First-principles data

## TiZnLi2O4 [P-6m2, No. 187]
GGA-PBE results
ΔEf: -2.20 eV/atom

## ordered Hg0.5Zn0.5Se [P3m1, No. 156], +1.6% biaxial strain in the (0001) plane
r²SCAN results
εzz (z normal to the (0001) plane): -1.198 %

## ordered Al0.5In0.5As [P4/mmm, No. 123]
GGA-PBEsol results
volume: 20.2 A^3/atom

## ordered Ga0.5Al1.5BSb3 [P31m, No. 157]
PET-OMat-S (machine-learned potential) results
remark: without LO-TO splitting
maximum zone-center phonon frequency (no LO-TO splitting): 499 1/cm

## wurtzite cadmium(II) sulfide, at 3 GPa
GGA-PBEsol results
remark: doubtful
average high-frequency dielectric constant: 6.223
directionally averaged long-wavelength refractive index: 2.495
expt.: CdS (P63mc) at ambient pressure: electronic permittivity = 5.38, refractive index = 2.32

## SbSe3 [P4/mmm, No. 123]
PBE+D3(BJ) results
volume: 23.6 A^3/atom

## Ga2TeSe [P3m1]
GGA-PBEsol results
remark: doubtful: the gap is so narrow that the bands may be inverted
reciprocal of the direction-averaged inverse hole effective mass: 0.090 m_e

## VSeTe [P-6m2, No. 187]
GGA-PBE results
remark: doubtful: it includes the strain energy of another functional's geometry
ΔEf: -0.44 eV/atom

## ordered Cd0.5Zn0.5Se [P63mc, No. 186], -3% biaxial strain in the (0001) plane
GGA-PBEsol results
electron effective mass: 0.07 m_e

## ZnSnN2 [R3m], +0.75% biaxial strain in the (11-20) plane
GGA-PBE results
volume: 14.2 A^3/atom

## Sc2InGaO6 [R3], -2.4% biaxial strain in the (0001) plane
SevenNet-l3i5 (machine-learned potential) results
ΔE vs. the undeformed cell: 13.93 meV/atom
average in-plane stress (tensile positive): -7.980 GPa

## ordered Mg0.75Zn0.25O [Pm-3m, No. 221], +3.6% shear strain between [001] and [110]
RPBE results
ΔE vs. the undeformed cell: 4.853 meV/atom
shear stress σs: 4.340 GPa

## ordered Hf0.5Zr0.5Si2N4 [Pm, No. 6]
GGA-PBEsol results
electron effective mass: 0.75 m_e

## AuNa2P [Cmcm, No. 63], +1% uniaxial strain along [001]
PET-MAD-S 1.6 (machine-learned potential) results
volume: 21.6 A^3/atom

## rock-salt hafnium monocarbide [Fm-3m, No. 225], +2% biaxial strain in the (001) plane
r²SCAN results
electronic density of states near the Fermi level (within about 0.2 eV): 0.120 states/eV per atom
ΔE vs. the undeformed cell: 16.71 meV/atom
average in-plane stress (tensile positive): 10.56 GPa

## Sn4GeSiO8 [P3m1]
mBJ results
theoretical minimum direct band gap: 2.056 eV

## FePS3 [C2/m], +2.25% biaxial strain in the (001) plane
HSEsol results
largest single-site spin moment (m_max): 3.582 Bohr magnetons
expt.: unstrained FePS3 (monoclinic layered, C2/m): ordered moment = 4.52 μB (single crystal, for Fe, 2 K, single-crystal neutron diffraction)

## Pd2PtFe9 [P4/mmm, No. 123], +1% biaxial strain in the (001) plane
GGA-PBEsol results
εzz (z normal to the (001) plane): -1.807 %

## Ag2CuO2 [R-3m]
GGA-PBE results
electronic density of states near the Fermi level (within about 0.2 eV): 0.797 states/eV per atom

## scandium orthotantalate (ScTaO4) [Cmmm, No. 65], -3.6% biaxial strain in the (001) plane
GGA-PBE results
a-axis lattice constant: 6.478 angstrom
lattice parameter b: 6.690 angstrom
unit-cell parameter c: 3.211 angstrom
density ρ: 6.918 g/cm³
mean NN distance: 1.989 angstrom
minimum first-shell distance around O: 1.930 angstrom

## tetrataenite (FeNi), started as P4/mmm
GGA-PBE results
ΔEf: -0.06 eV/atom

## MoTe4Br [P-1, No. 2], at 2 GPa
GGA-PBE results
theoretical minimum direct band gap: 0.878 eV

## Hf6CN5 [P-3m1, No. 164], -0.5% uniaxial strain along [1-100]
GGA-PBEsol results
electronic density of states near the Fermi level (within about 0.4 eV): 0.270 states/eV per atom
ΔE vs. the undeformed cell: 0.353 meV/atom
uniaxial stress (tension positive): -1.958 GPa

## Al2Cu2Rh [R3m, No. 160]
GGA-PBEsol results
density ρ: 7.100 g/cm³
mean NN distance: 2.542 angstrom
a-axis lattice constant: 2.749 angstrom
unit-cell parameter c: 30.45 angstrom
mean bond length between the Rh site and its 12 nearest neighbours: 2.664 angstrom